Ga2TeSe, sheet / GGA-PBEsol / mean distance to the nearest neighbour: 2.490 Å / height between the outermost atoms: 5.109 Å / lattice constant a: 3.906 Å / lattice constant b: 20.18 Å / mean distance from the Ga site to its 4 nearest neighbours: 2.529 Å
Na₂ClBr (space group R3̄m), biaxial ε_∥ = +1%, (101̄0) plane / PBE+SOC / theoretical band gap: 4.0 eV
PdNi₃Ge₂Si₂ (space group Pm) / MACE-MPA-0 (machine-learned potential) / shear modulus (Hill average): 58.09 GPa / Young's modulus (Hill average): 153.1 GPa
LaLuAl₂O₆ (lanthanum lutetium aluminum oxide) (space group Imm2) / MACE-MPA-0 (machine-learned potential) / lowest optical phonon at the zone centre (negative if imaginary): -53.24 cm⁻¹
Ti₆VC₂N₅ (space group R3m), biaxial ε_∥ = +1%, (0001) plane / GGA-PBE / density of states within about 0.4 eV of the Fermi level: 0.398 states/eV per atom
YSc3Ga3N7 (space group R3m) / GGA-PBEsol / density: 5.796 g/cm³ / mean distance to the nearest neighbour: 2.196 Å / lattice constant a: 3.154 Å / lattice constant c: 52.99 Å / mean distance from the Ga site to its 6 nearest neighbours: 2.171 Å
In6Te3SeS2, sheet / GGA-PBEsol (remark: doubtful) / electron affinity: 4.2 eV
LiLaRu2O6 (space group P4/mmm), at 20 GPa / GGA-PBE / volume: 11 Å³/atom
Pb₄Zn₂SeTe₅ (space group Pm), biaxial ε_∥ = -0.8%, (010) plane / PET-MAD-S 1.6 (machine-learned potential) / volume: 33 Å³/atom
CoCu₂Al intermetallic (space group Immm) / GGA-PBEsol / formation energy: -0.1 eV/atom
zinc-blende InSb (space group F-43m) / r2SCAN meta-GGA / formation energy: -0.2 eV/atom [measured: formation enthalpy -0.158 eV/atom (zincblende, 300 K)]
Co (space group Fm-3m) / GGA-PBE / elastic constant C12: 184.8 GPa / elastic constant C44: 144.5 GPa / largest spin moment on one atom: 1.705 μB / Poisson's ratio (Hill average): 0.304 / longitudinal speed of sound in a polycrystal: 6.320 km/s / transverse speed of sound in a polycrystal: 3.351 km/s [measured: C12 160 GPa (298 K), C44 92 GPa (298 K), Poisson's ratio 0.337 (β (fcc), 298 K); Co (P63/mmc): longitudinal speed of sound 5.73 km/s (polycrystal), transverse speed of sound 3000 m/s; Co (cubic close-packed (fcc), nanocrystalline, Fm-3m): ordered moment 1.8 μB (film, 21.6 nm, for Co, 300 K, SQUID magnetometry)]
ReWS2Se2 (space group P-6m2), +1% uniaxial strain along [1-100] / DFT-LDA / theoretical band gap: 0.0 eV
Ni2Ti4O9F2 (space group C2/m) / PBE+U / largest spin moment on one atom: 1.800 μB
GeSi₂C₂Sn (space group P3m1), +1.6% [112̄0] uniaxial strain / SevenNet-0 (machine-learned potential) / volume: 16 Å³/atom
Au₃Cd intermetallic (space group Pm3̄m) / SCAN / volume: 18 Å³/atom [measured: Au3Cd (P4/mmm): volume 17.46 Å³/atom (diffraction)]
L12 Cu₃Ag (space group Pm3̄m), biaxial ε_∥ = -1%, (001) plane / AM05 / density of states within about 0.2 eV of the Fermi level: 0.272 states/eV per atom / energy relative to the unstrained cell: 0.937 meV/atom / mean in-plane stress, positive in tension: -1.394 GPa
Ga₄PAs₃ (space group P4̄m2) / PBE+D3(BJ) / volume: 22 Å³/atom
InAlN₂ (indium aluminum nitride) (space group P3m1), biaxial ε_∥ = +0.5%, (0001) plane / GGA-PBE / hole mass (harmonic mean over directions): 0.405 m_e / energy relative to the unstrained cell: 0.628 meV/atom / mean in-plane stress, positive in tension: 1.487 GPa
CoTe (space group P63/mmc) / SevenNet-0 (machine-learned potential) / formation energy: -0.1 eV/atom [measured: formation enthalpy -37.6 kJ/mol, or -0.195 eV/atom (NiAs type, 298 K)]
MgCu₂GeTe₄ (space group I4̄) / PET-MAD-S 1.6 (machine-learned potential) / shear modulus (Hill average): 18.93 GPa / Young's modulus (Hill average): 50.23 GPa / elastic constant C11: 63.32 GPa / elastic constant C12: 40.43 GPa / elastic constant C13: 41.08 GPa / elastic constant C33: 63.53 GPa
RuGe (space group Pm-3m), -1.2% uniaxial strain along [001] / GGA-PBEsol / density: 10.76 g/cm³ / mean distance to the nearest neighbour: 2.592 Å / shortest distance from Ge to its first shell of neighbours: 2.592 Å / longest distance from Ge to its first shell of neighbours: 2.592 Å / mean transverse strain: 0.295 %
NaBaZrBiO₆ (space group P4/nmm), -0.5% [110] uniaxial strain / r2SCAN meta-GGA / mean transverse strain: 0.096 %
Pb₂Hg₃S₄Se (space group Imm2) / GGA-PBE (remark: doubtful) / hole mass (harmonic mean over directions): 0.611 m_e